Calculated properties

We ran hybrid DFT (HSE06) on Cu3AgCd2Si2Te8 (C2) and found that its V/N is 29 Å3/atom.

We ran PET-OMat-S (machine-learned potential) on Ag12AlGa5 (P-62m, No. 189) and found that its V/N is 17 Å3/atom.

When Cs2Rb2Na8As3P (Fmm2, No. 42) is calculated with hybrid DFT (HSE06), the V/N is 32 Å3/atom.

When Mg2SnGeO6 (C2/m) is calculated with rigid-ion Morse (force field), the V/N is 10 Å3/atom.

We ran MACE-MPA-0 (machine-learned potential) on Au2Zn3 (Fdd2, No. 43) and found that its V/N is 16 Å3/atom.

When MoVS4 (C2/m, No. 12) is calculated with r²SCAN+D3(BJ), the V/N is 17 Å3/atom.

When VWMoRu (F-43m, No. 216) is calculated with DFT (r2SCAN), the V/N is 15 Å3/atom.

We ran DFT (PBEsol) on W6Mo3Cr3C2N10 (Cm, No. 8) and found that its V/N is 9 Å3/atom.

We ran DFT (PBEsol) on Sr4SbTe2Cl (I4/mmm, No. 139) and found that its V/N is 35 Å3/atom.

We ran DFT (r2SCAN) on ordered In0.6Al0.4P (Cm, No. 8) and found that its V/N is 23 Å3/atom.

When Pb2CdHgSn4Se8 (P2/m, No. 10) is calculated with DFT (r2SCAN), the V/N is 27 Å3/atom.

We ran DFT (PBEsol) on Mg2Pd3AuZn10 (Cm) and found that its V/N is 15 Å3/atom.

We ran DFT (PBEsol) on HfZrSi2O8 (I-4m2, No. 119) and found that its V/N is 11 Å3/atom.

When ordered PtSe0.5S1.5 (P-3m1, No. 164) is calculated with r²SCAN+D3(BJ), the V/N is 19 Å3/atom.

We ran DFT (PBEsol) on Hg3TeSe2 (Cmc21, No. 36) and found that its V/N is 31 Å3/atom.

When Au2Al (I41/amd, No. 141) is calculated with PET-OMAD-S (machine-learned potential), the V/N is 17 Å3/atom.

When LuAlH6 (Fm-3m) is calculated with PBEsol+D3(BJ), the V/N is 13 Å3/atom.

When ordered Ru2Si2.25Ge0.75 (C2, No. 5) is calculated with DFT (PBEsol), the V/N is 14 Å3/atom.

We ran PET-OMAD-S (machine-learned potential) on Nb3Ag (Fm-3m, No. 225) and found that its V/N is 17 Å3/atom.

When BaCoTe2O8 (C2/m, No. 12) is calculated with DFT (r2SCAN), the V/N is 16 Å3/atom.

We ran MACE-MPA-0 (machine-learned potential) on Fe3Co5Ni2 (Cm, No. 8) and found that its V/N is 11 Å3/atom.

Experimentally, C (Fd-3m) has a volume of 5.67 Å³/atom (293 K, diffraction). When diamond (C) is calculated with DFT (PBEsol), the V/N is 6 Å3/atom.

When Ta6Nb (R-3, No. 148) is calculated with PET-OMat-S (machine-learned potential), the V/N is 18 Å3/atom.

When Rb2IrO2F4 (C2/m, No. 12) is calculated with DFT (r2SCAN), the V/N is 16 Å3/atom.